* Ga3BAs4 in P-43m, #215: r²SCAN mean atomic volume 20.4 Å^3/atom
* ordered Si0.375Ge0.625 in P-43m, #215: PET-OMat-S (machine-learned potential) mean atomic volume 22.4 Å^3/atom
* CoNiSi2 in Pmc2_1, #26: SevenNet-0 (machine-learned potential) mean atomic volume 12.0 Å^3/atom
* WGeSi in I4mm: PET-OMat-S (machine-learned potential) mean atomic volume 14.5 Å^3/atom
* aluminum (Al) in Fm-3m, #225: r²SCAN mean atomic volume 15.9 Å^3/atom [lab value: volume = 16.41 Å³/atom (diffraction)]
* InGa4P5 in Cm: PBEsol mean atomic volume 21.0 Å^3/atom
* ordered Al0.75Ga0.25As in P-43m, #215: GFN1-xTB (tight binding) mean atomic volume 22.2 Å^3/atom
* trigonal lithium niobate: PBEsol mean atomic volume 10.6 Å^3/atom [lab value: volume = 10.62 Å³/atom (293 K, diffraction)]
* TaNbW2O8 in Cmm2: PBEsol mean atomic volume 11.4 Å^3/atom
* ordered Mg0.5Zn0.5F2 in I4_1md, #109: PBEsol mean atomic volume 11.3 Å^3/atom
* ordered Ge0.25Si0.75 in C2/m, #12: GFN1-xTB (tight binding) mean atomic volume 22.5 Å^3/atom
* Tl3Al3Se5Te in Cm, #8: r2SCAN+D3(BJ) mean atomic volume 28.8 Å^3/atom